First-principles data

| Crystal | Symmetry | System | lab value | Method | Remark | V/N [Å³/atom] |
|---|---|---|---|---|---|---|
| NiPtFe6 | Fm-3m | (110) biaxial strain, ε = +1.5% | - | MACE-MPA-0 (machine-learned potential) | - | 12.4 |
| Rh4AgCu | Amm2 | - | - | PET-OMat-S (machine-learned potential) | - | 14.4 |
| wurtzite HgTe | - | - | HgTe (F-43m): volume 33.70 Å³/atom (diffraction) | SCAN | - | 34.1 |
| Nb2Sr2O7 | C2/m | - | Nb2Sr2O7 (Cmc21): volume 13.58 Å³/atom (diffraction) | GGA-PBEsol | - | 17.6 |
| MnAl | P4/mmm | (001) biaxial strain, ε = -1.2% | - | PET-OMat-S (machine-learned potential) | not the ground state; doubtful: it relaxed to a cell whose proportions differ from the given one's by over 8% | 13.1 |
| C7H5Br2NO2 | P-1 | -2% uniaxial strain along [001] | unstrained C7H5Br2NO2 (P-1): volume 12.35 Å³/atom (293 K, diffraction) | rVV10 | - | 11.9 |
| β-Mg2Si | - | - | volume 21.34 Å³/atom (diffraction) | MS2 | - | 21.0 |
| InAu | P2_1/m | - | - | GGA-PBEsol | - | 20.5 |